{"compound": "Ta2W3MoN6", "space_group": "Cm", "system": "O_i⁰ center, 36 atoms per supercell", "method": "r2SCAN+D3(BJ)", "DOS near EF (about ±0.4 eV) [states/eV per atom]": 0.390}
{"compound": "Ge11Si", "space_group": "R3", "system": "V_Ge⁰ center (site 4 of 7), 48-atom supercell, Si-rich conditions", "method": "LDA", "remark": "doubtful: it includes the strain energy of another functional's geometry", "defect formation enthalpy ΔHf [eV]": 2.81}
{"compound": "Ca2GeP2", "space_group": "Cmc21", "system": "V_P⁰ center (5-fold site), 30 atoms per supercell", "method": "HSE06", "calculated largest spacing between adjacent energy levels near the Fermi level [eV]": 0.380, "calculated E_LUMO − E_HOMO [eV]": 0.000}
{"compound": "stannite Cu2HgSiTe4", "space_group": "I-42m", "method": "HSE06", "calculated largest spacing between adjacent energy levels near the Fermi level [eV]": 0.874, "calculated E_LUMO − E_HOMO [eV]": 0.874}
{"compound": "Ge5Te6", "space_group": "C2/m", "system": "In substituting for Ge (site 2 of 3), 1 in 15", "method": "rVV10", "energy of substitution [eV]": -0.52}
{"compound": "HfZrTiNi4As4", "space_group": "Pm", "method": "HSE06", "remark": "doubtful: the average over energy may be far from the value at the Fermi level itself, and can even change the other way", "DOS near EF (about ±0.4 eV) [states/eV per atom]": 0.199}
{"compound": "MgCd2S2Se", "space_group": "Imm2", "method": "PBEsol", "V/N [Å³/atom]": 25.1}
{"compound": "Mn3Si", "space_group": "Fm-3m", "method": "LDA", "DOS near EF (about ±0.4 eV) [states/eV per atom]": 1.087, "electron spin polarization in an energy window around EF [%]": 43.94, "largest on-site spin moment [Bohr magnetons]": 1.652, "experimental value": "ordered moment = 1.72 μB (single crystal, for Mn, single-crystal neutron diffraction)"}
{"compound": "CrB-type MnB", "system": "Fe_Mn center, 1/12 substitution", "method": "PBEsol", "energy of substitution [eV]": 0.14}
{"compound": "cubic BaSi2", "method": "HSE06", "calculated largest spacing between adjacent energy levels near the Fermi level [eV]": 0.380, "calculated E_LUMO − E_HOMO [eV]": 0.380, "experimental value": "BaSi2 (orthorhombic): band gap = 1.3 eV (polycrystal, resistivity vs temperature)"}
{"compound": "CdZnO2", "space_group": "Pna21", "system": "(100) surface, 14.7 Å film", "method": "HISS", "calculated minimum vertical band gap [eV]": 2.430}
{"compound": "MgYPd5AsP", "space_group": "P4mm", "method": "WC", "DOS near EF (about ±0.4 eV) [states/eV per atom]": 0.292}
{"compound": "Y3ScO", "space_group": "Pm-3m", "system": "V_Sc⁰ center, 35 atoms per supercell", "method": "r²SCAN", "DOS near EF (about ±0.4 eV) [states/eV per atom]": 1.135}
{"compound": "La2RuNi3", "space_group": "R-3m", "system": "Y_La center, 1/8 substitution", "method": "r2SCAN-L", "DOS near EF (about ±0.4 eV) [states/eV per atom]": 0.819}
{"compound": "Hf6CuZn5(001) surface", "space_group": "Immm", "system": "13.8 Å slab", "method": "HSE06", "remark": "doubtful: it includes the strain energy of another functional's geometry", "E_surf [J m-2]": 1.90}
{"compound": "Ca8As5S", "space_group": "I-4", "system": "Al substituting for As (site 2 of 2), 1 in 10", "method": "SevenNet-0 (machine-learned potential)", "energy of substitution [eV]": 2.37}